C7H6AgF3N2O2 (P-1): theory against experiment

Volume. Calculations give 10.61 Å³/atom with HSE06+D3(BJ), 10.28 Å³/atom with r²SCAN+D3(BJ), 10.45 Å³/atom with rVV10 and 10.15 Å³/atom with r²SCAN+rVV10. In the lab it is 10.90 Å³/atom (293 K, diffraction).